[r²SCAN+U] orthorhombic VAlMgO₄ (Imma): volume per atom = 9.9 A^3/atom
[r2SCAN meta-GGA] cubic SnZnRb₂F₆ (Fm3̄m): volume per atom = 16.9 A^3/atom
[r2SCAN meta-GGA] tetragonal Al₄Pt₃Sr₂Si (P4̄m2): volume per atom = 19.7 A^3/atom
[r2SCAN meta-GGA] orthorhombic IrTlTeO₆ (Imma): volume per atom = 14.2 A^3/atom
[r2SCAN meta-GGA] Li2ScAsSe4 (P2/m): volume per atom = 20.7 A^3/atom
[r²SCAN+U] Sr2YCu2FeO7 (Ima2): volume per atom = 13.0 A^3/atom
[r2SCAN meta-GGA] orthorhombic RhMnTlSe₃ (Cmcm): volume per atom = 22.9 A^3/atom
[r2SCAN meta-GGA] hexagonal Co₃Ta₄ (P6/mmm): volume per atom = 14.6 A^3/atom
[r²SCAN+rVV10] tetragonal Y₅CTe₄ (I4): volume per atom = 26.6 A^3/atom
[r2SCAN meta-GGA] monoclinic Al₂In₄La₃ (C2/m): volume per atom = 27.0 A^3/atom
[r²SCAN+U] monoclinic Mn₂Li₃Cl₈ (C2/m): volume per atom = 20.8 A^3/atom
[r2SCAN meta-GGA] tetragonal AmCuOTe (P4/nmm): volume per atom = 19.7 A^3/atom
[r2SCAN meta-GGA] triclinic Mo₆V₂Ta (P1̄): volume per atom = 15.3 A^3/atom
[r²SCAN+rVV10] triclinic CdRbGeP₂ (P1̄): volume per atom = 25.6 A^3/atom
[r2SCAN meta-GGA] tetragonal GaRhAg₂ (P4/mmm): volume per atom = 15.5 A^3/atom
[r2SCAN meta-GGA] tetragonal RuCr₄V₅ (P4/mmm): volume per atom = 12.8 A^3/atom
[r²SCAN+rVV10] orthorhombic HfCuSr₂Se₅ (Cmc2₁): volume per atom = 24.6 A^3/atom
[r2SCAN meta-GGA] tetragonal Zn₄AuSr₅ (P4/mmm): volume per atom = 28.9 A^3/atom
[r2SCAN meta-GGA] monoclinic AgGeNbO₅ (C2/c): volume per atom = 13.1 A^3/atom
[r2SCAN meta-GGA] tetragonal Au₂LaGeSi (I4mm): volume per atom = 20.3 A^3/atom
[r2SCAN meta-GGA] hexagonal In₃Mg₂Ba (P6₃/mmc): volume per atom = 29.2 A^3/atom
[r2SCAN meta-GGA] Nd3IrO7 (P21/c): volume per atom = 14.0 A^3/atom [observed: volume 13.83 Å³/atom (diffraction)]
[r²SCAN+rVV10] Na3PuI6 (C2): volume per atom = 38.1 A^3/atom
[r²SCAN+U] BiScCr2O6 (R3): volume per atom = 11.3 A^3/atom
[r²SCAN+rVV10] monoclinic AgCe₂Cs₃S₆ (C2/m): volume per atom = 29.1 A^3/atom
[r2SCAN meta-GGA] monoclinic Pu₂MnLi₃S₆ (C2/m): volume per atom = 19.8 A^3/atom
[r²SCAN+rVV10] monoclinic ordered CoTe₀.₅Se₁.₅ (C2/m): volume per atom = 19.0 A^3/atom
[r2SCAN meta-GGA] Pd5InTe (P4/mmm): volume per atom = 17.5 A^3/atom
[r2SCAN meta-GGA] tetragonal Cu₄YGe₂ (P4₂/mnm): volume per atom = 15.1 A^3/atom
[r2SCAN meta-GGA] orthorhombic Au₄Pd₃Ti (Immm): volume per atom = 16.2 A^3/atom
[r2SCAN meta-GGA] tetragonal AgPd₂Ta (P4/mmm): volume per atom = 16.1 A^3/atom
[r2SCAN meta-GGA] cubic Fe₁₂Mn₁₇ (I4̄3m): volume per atom = 13.1 A^3/atom